DFT results

Calculations on rhombohedral AgBiSe2 [R-3m] with DFT-PBEsol yield an average volume per atom of 23.8 Å3/atom. As measured, it has a volume of 24.77 Å³/atom (diffraction).
With DFT-PBEsol, we obtain for cubic titanium difluoride [Fm-3m] an average volume per atom of 11.0 Å3/atom. In experiments on it, the volume is 11.42 Å³/atom (diffraction).
Calculations on NaPb2LaTi4O12 [P-42m] with DFT-PBE yield a computed minimum direct band gap of 1.835 eV.
Calculations on cubic nickel [Im-3m] with DFT-PBE yield a DOS near E_F (about ±0.2 eV) of 1.637 states/eV per atom, an avg. Fermi velocity v_F of 2.694 10⁵ m/s, a near-E_F spin polarization of -68.69 % and a largest atomic spin magnetic moment of 0.613 Bohr magnetons. In experiments on Ni (Fm-3m), the ordered moment is 0.62 μB (for Ni, neutron scattering).
With DFT-PBEsol, we obtain for rhombohedral PbCdSiTe₄ [R3m] a ΔE_f of -0.09 eV/atom.
Calculations on trigonal La₂YScO₆ [P3m1] with DFT-PBE yield an average volume per atom of 14.7 Å3/atom.
With DFT-PBE, we obtain for W2NbC3 [Immm] an average volume per atom of 10.7 Å3/atom.
Calculations on In3Al [P-6m2] with DFT-PBE yield a DOS near E_F (about ±0.2 eV) of 0.456 states/eV per atom and an avg. Fermi velocity v_F of 10.99 10⁵ m/s.
With DFT-r2SCAN, we obtain for Zr2BiAs3S12 [Pm] a computed band gap E_g of 0.91 eV.
With DFT (LDA), we obtain for Sc2InGaO6 [P-3m1] a ΔE_f of -2.82 eV/atom.
With TPSS, we obtain for orthorhombic Mg₅Cd₃S₈ [Cmm2] (remark: doubtful: it includes the strain energy of another functional's geometry) a ΔE_f of -1.16 eV/atom.
With DFT-PBE, we obtain for trigonal Hf₂NbO₆ [P-3m1] (-2.4% [0001] uniaxial strain) a lattice parameter a of 3.597 Å, a c of 8.584 Å, a theoretical density of 9.427 g/cm^3, an average nearest-neighbor distance of 2.164 Å, a shortest Hf nearest-neighbour distance of 2.170 Å and a largest Hf–ligand distance in the first coordination shell of 2.197 Å.
With DFT-PBEsol, we obtain for GdRu2Ge2 [I4/mmm] a ΔE_f of -0.66 eV/atom.
With HSEsol, we obtain for tetragonal SnZnO₂ [P4mm] (external pressure of 6 GPa) a computed band gap E_g of 1.22 eV.
With GW (G₀W₀@PBE), we obtain for orthorhombic NaLi₃H₄ [Pmmm] a computed minimum direct band gap of 5.496 eV.
Calculations on rhombohedral In₃AlO₆ [R3] with HSE06@PBE yield a computed band gap E_g of 3.33 eV.
Calculations on trigonal NbMoN₂ [P-3m1] (-2% isotropic strain within the (0001) plane) with PET-MAD-S 1.6 (machine-learned potential) yield an average volume per atom of 10.1 Å3/atom.
With MACE-MPA-0 (machine-learned potential), we obtain for hexagonal Rh₅B₄ [P6₃/mmc] (+2% [11-20] uniaxial strain) an average volume per atom of 10.9 Å3/atom. In the lab, unstrained Rh5B4 (P63/mmc) shows a volume of 10.72 Å³/atom (diffraction).
With EAM (force field), we obtain for monoclinic Fe₃Pt₃PdNi₅ [Pm] (+1% [100] uniaxial strain) an average volume per atom of 12.2 Å3/atom.
Calculations on orthorhombic SRO [Imma] with revPBE yield a DOS near E_F (about ±0.4 eV) of 0.459 states/eV per atom, a near-E_F spin polarization of -31.79 % and a largest atomic spin magnetic moment of 1.027 Bohr magnetons. In the lab, SrRuO3 (Pnma) shows an ordered moment of 1.4 μB (for Ru, neutron powder diffraction).
With HSE06@PBE, we obtain for rhombohedral In₂AlGaO₆ [R3] (external pressure of 6 GPa) a computed minimum direct band gap of 3.985 eV.
Calculations on tetragonal FeCoNi [I4mm] (external pressure of 8 GPa) with DFT-PBEsol yield an electronic DOS g(E_F) of 1.223 states/eV per atom, an avg. Fermi velocity v_F of 2.528 10⁵ m/s, a near-E_F spin polarization of -69.04 % and a largest atomic spin magnetic moment of 2.525 Bohr magnetons.
With revPBE, we obtain for monoclinic FeNiO₂ [C2/m] a largest atomic spin magnetic moment of 3.520 Bohr magnetons.
With DFT-HSE06, we obtain for monoclinic CuInW₂O₈ [P2] a computed band gap E_g of 1.52 eV.